Computed values

According to LAK, a substitutional bromine impurity at the oxygen site (Br$_{\mathrm{O}}$) in YBiO$_3$ in R3c (8.33% Br doping) has a total magnetic moment per cell of 1 μ_B and a largest atomic spin magnetic moment of 0.381 μ_B.

At the HSEsol level, the (110) surface of Ru2Ir3Zn in P4/mmm (7.6 Å film) shows a calculated band gap of 0.0 eV.

At the HSE12 level, a (001) surface slab of MoNiB$_2$ (approximately 13 Å thick, indexed in the unit cell of the ordered structure) shows a WF of 4.7 eV.

According to r2SCAN, the (11$\bar{2}$0) facet of LiLuSTe in P3m1 (slab thickness = 8.2 Å) has a specific surface energy of 0.6 J m⁻².

According to PBEsol, the (10$\bar{1}$0) facet of RuIr in P$\bar{3}$m1 (slab thickness = 9.4 Å) has a WF of 5.3 eV.

At the r2SCAN level, a neutral silicon vacancy (V$_{\mathrm{Si}}$) (next to 1 C) in ordered Si$_{3.5}$Ge$_{1.5}$C$_2$ in R3 (42 atoms per supercell) shows a largest host-atom relaxation distance of 0.339 angstrom.

At the HSE06 level, ordered In$_{0.25}$Al$_{0.25}$Ga$_{0.5}$P$_{0.75}$Sb$_{0.25}$ in Pm (remark: doubtful: it includes the strain energy of another functional's geometry) shows a ΔH$_{mix}$ relative to InAl$_3$P$_3$Sb (R3m) and InGa$_3$P$_3$Sb (R3m) of 4.427 meV/atom.

According to vdW-DF2, Ba4Na4Se3SF4 in I4mm (remark: doubtful) has a hole effective mass (harmonic mean over directions) of 1.052 m_e.

At the r2SCAN level, the (0 1 0) facet of Sr$_3$SSe$_2$ in Immm (slab thickness = 9.2 Å) shows an IP of 4.7 eV.

According to PBEsol, ThNiPb in F$\bar{4}$3m (remark: without LO-TO splitting) has an ω$_{max}$(Γ) of 146 cm⁻¹.

Measurements on undoped NiMoO4 (P2/c) find a band gap of 1.7 eV (polycrystal, 295 K, optical reflectance edge). According to SCAN0, Ir substituting for Ni in wolframite-type NiMoO4 in P2/c (1 in 4) (remark: not the ground state) has a calculated largest spacing between adjacent energy levels near the Fermi level of 1.087 eV, a calculated energy gap between occupied and unoccupied states of 0.000 eV, a total magnetic moment per cell of 5 μ_B and a largest atomic spin magnetic moment of 1.751 μ_B.

According to optB88-vdW, a substitutional titanium impurity at the niobium site (Ti$_{\mathrm{Nb}}$) in Nb$_3$S$_4$ in P6$_3$/m (1/12 substitution) has a density of states within about 0.4 eV of the Fermi energy of 0.420 states/eV per atom.

At the PET-OMAD-S (machine-learned potential) level, InAl2C in P63/mmc (remark: without LO-TO splitting) shows an ω$_{max}$(Γ) of 544 cm⁻¹.

At the HSE12s level, the (1 1 0) facet of Ir$_4$CoAl$_5$ in P4/mmm (slab thickness = 8.4 Å) shows a calculated band gap of 0.0 eV.

At the TM level, the (0 1 0) facet of Sc$_3$BiS$_6$ in P2$_1$/m (slab thickness = 7.5 Å) shows an IP of 5.9 eV.

According to PBEsol, the (11-20) surface of FrZnAs in P-6m2 (6.4 Å film) has a calculated smallest valence-to-conduction band gap at the same k-point of 1.004 eV.

According to PBEsol, PdAu$_6$ in P4/mmm has a V/N of 18 A^3/atom.

According to r2SCAN, V4Ru4Ni5 in I4/m has a heat of formation of -0.2 eV/atom.

According to PBEsol, the (10-10) surface of InAl2P2As in P63mc (6.9 Å film) has a specific surface energy of 0.6 J m⁻².

At the HSE06 level, the (0001) facet of Cu$_3$Ge in P6$_3$/mmc (slab thickness = 12.5 Å) shows a density of states within about 0.2 eV of the Fermi energy of 0.234 states/eV per atom.

According to r2SCAN, Li substituting for Au in BaMg2Au2 in I4/mmm (1 in 10) has a unit cell dimension a of 4.477 angstrom, a c of 12.75 angstrom, an average of the 5 shortest interatomic distances from the doping site of 2.985 angstrom and a lattice volume change on a per-atom basis of 1.205 %.

At the HSE06 level, the (1 1 0) facet of BeCdSe$_2$ in I$\bar{4}$2d (slab thickness = 4.0 Å) shows a CBM depth below vacuum of 3.2 eV.

According to HSE06, a substitutional arsenic impurity at the tin site (As$_{\mathrm{Sn}}$) (next to 2 Ge and 2 Si) in SnGe$_4$Si in P1 (1/4 substitution) has a density of states within about 0.4 eV of the Fermi energy of 0.142 states/eV per atom.

At the HSE06 level, ordered BaRuAs$_{0.25}$P$_{0.75}$ in I4mm shows a density of states within about 0.4 eV of the Fermi energy of 0.449 states/eV per atom and a ΔH$_{mix}$ relative to BaRuP (P4/nmm) and BaRuAs (P4/nmm) of 1.553 meV/atom.